First-principles data

At the HSE06 hybrid DFT level, ordered Cd0.5Mg0.5S [Pmn2_1, no. 31] (+1.2% uniaxial strain along [001]) shows a calculated band gap of 2.98 eV. At the PET-OMAD-S+D3(BJ) (machine-learned potential) level, BeCd2SeTe2 [Imm2] shows a volume of 26.8 Å³ per atom. Measurements on TiCo2Ge (Fm-3m) find a net moment of 0.497 μB/atom (roughly, at 2 K, by SQUID magnetometry, on a polycrystal). According to SOGGA11, TiCo2Ge [I4/mmm] has a magnetic moment of 0.50 μB per atom. According to r2SCAN meta-GGA, CaAl2SiSn [P3m1, no. 156] (on the lattice of SrAl2SiSn) has a mean distance to the nearest neighbour of 2.738 Å and a mean distance from the Ca site to its 6 nearest neighbours of 3.242 Å. According to r2SCAN meta-GGA, ordered GaP0.8Sb0.2 [Imm2, no. 44] has a lattice constant a of 3.949 Å, a lattice constant b of 19.76 Å, a lattice constant c of 5.575 Å, a density of 4.537 g/cm³ and a mean distance to the nearest neighbour of 2.385 Å. According to PET-MAD-S 1.6 (machine-learned potential), RhLi2Ga [P4/mmm, no. 123] (remark: doubtful: the cell is unstable against strain in DFT) has an elastic constant C11 of 116.9 GPa, an elastic constant C12 of 135.5 GPa, an elastic constant C13 of 43.23 GPa, an elastic constant C33 of 109.7 GPa and an elastic constant C44 of 42.28 GPa. According to PET-OMAD-S (machine-learned potential), TaNb5C3 [Cm, no. 8] has a formation energy of -0.58 eV per atom. According to r2SCAN0, Cd3Zn3SeTe5 [P3m1, no. 156] (at 2 GPa) has a calculated smallest direct gap of 2.124 eV. At the GGA-PBEsol level, CsRbLi2BrCl3 [Cm, no. 8] shows a mean electronic relative permittivity of 2.651 and a long-wavelength refractive index (mean over directions) of 1.628. At the vdW-DF-cx level, BaSr3Ca2O6 [C2/m, no. 12] (remark: doubtful) shows an electron effective mass of 0.53 electron masses. According to HSE06 hybrid DFT, Ni2Ag5 [C2/m, no. 12] has a volume of 15.6 Å³ per atom. At the HSE06 hybrid DFT level, InAl4P4As [R3m] shows a formation energy of -0.61 eV per atom. According to MACE-MPA-0 (machine-learned potential), BiScS3 [P2_1/m, no. 11] (remark: without LO-TO splitting) has a highest zone-center phonon of 365 cm⁻¹. According to BLYP+D3(BJ), Mg2CdHgZnS5 [Cm] has a calculated band gap of 1.71 eV. According to r2SCAN meta-GGA, Fr2Mn2BrCl5 [Amm2, no. 38] (+1.6% uniaxial strain along [100]) (remark: not the ground state) has a magnetic moment of 1.00 μB per atom. At the HSE06 hybrid DFT level, Ag4In [I4/m, no. 87] shows a formation energy of -0.06 eV per atom. According to TM, PtSi4C4Sn [P3m1, no. 156] (+1.5% biaxial strain in the (11-20) plane, other dimensions held) (remark: doubtful: the cell isn't fully relaxed) has a calculated band gap of 0.00 eV. According to DFT-LDA, TaRhRu2 [I-4m2, no. 119] (remark: doubtful: it includes the strain energy of another functional's geometry) has a formation energy of -0.26 eV per atom. At the r2SCAN+rVV10+SOC level, Sn4SSeTe2 [R3m, no. 160] shows a formation energy of -0.35 eV per atom. At the MS-PBEl level, ZrNbTiN3 [P-3m1, no. 164] shows a volume of 10.8 Å³ per atom. At the r2SCAN meta-GGA level, Sc3GeS2 [P-3m1, no. 164] shows a formation energy of -1.75 eV per atom. At the r2SCAN meta-GGA level, SrInF6 [Fm-3m, no. 225] shows a formation energy of -2.79 eV per atom. According to HSE06 hybrid DFT, V2Ir3Al [P4/mmm] has a density of states within about 0.2 eV of the Fermi level of 0.578 states/eV per atom. At the DD-RSH-CAM level, LaTaO4 [Cmc21] (-3% biaxial strain in the (100) plane) shows a calculated smallest direct gap of 5.922 eV.